First-principles data

| Compound | Space group | Case | Method | Average volume per atom [Å³ per atom] | experiment |
|---|---|---|---|---|---|
| LaPtIn | P-62m | - | r2SCAN | 24.0 | - |
| NaAgSc2O4 | P63/mmc | - | r2SCAN | 12.7 | - |
| PuNiSi3 | P2/m | - | r2SCAN | 16.5 | - |
| LiSbO3 | C2/m | - | r2SCAN | 11.6 | LiSbO3 (Pnna): volume = 10.78 Å³/atom (diffraction) |
| Li2PbZnO4 | P2/m | - | r2SCAN+rVV10 | 10.4 | - |
| CsCuThTe3 | Cmcm | - | r2SCAN | 37.2 | - |
| LiBa2I5 | I4/mcm | - | r2SCAN+rVV10 | 46.0 | - |
| InOF | Fddd | - | r2SCAN+rVV10 | 13.0 | volume = 12.48 Å³/atom (diffraction) |
| Sr2Al12H | Pm | no spin | r2SCAN | 19.1 | - |
| K3Cu3SeS2 | Cmcm | - | r2SCAN+rVV10 | 21.9 | - |
| BaSbO2Br | P4/nmm | - | r2SCAN+rVV10 | 21.3 | - |
| HeLa2B12 | I4/mmm | ISPIN = 1 | r2SCAN | 9.9 | - |
| ThCl4 | I41/a | - | r2SCAN | 27.3 | ThCl4 (I41/amd): volume = 26.88 Å³/atom (diffraction) |
| BaCu2SeS | Pnma | - | r2SCAN+rVV10 | 20.1 | - |
| Tl2AlF5 | P4/mmm | - | r2SCAN | 18.2 | Tl2AlF5 (Cmcm): volume = 19.32 Å³/atom (diffraction) |
| MgGa2O4 | R3m | - | r2SCAN | 10.3 | - |
| CsICl2 | R-3m | - | r2SCAN+rVV10 | 34.3 | volume = 35.27 Å³/atom (diffraction) |
| 1T-ZrTe2 | - | - | PBE | 32.2 | - |
| Li3MgAlTe4 | Pnma | - | r2SCAN | 27.6 | - |
| PrHoAl4 | Immm | - | r2SCAN | 21.9 | - |
| Os3IrB4 | P-6m2 | - | PBEsol | 10.3 | - |
| ThOsSi | Pnma | - | r2SCAN | 19.2 | - |
| OsSi4P4 | P1 | - | r2SCAN+rVV10 | 16.8 | - |
| CuKrI | P4/nmm | - | r2SCAN+D4 | 33.6 | - |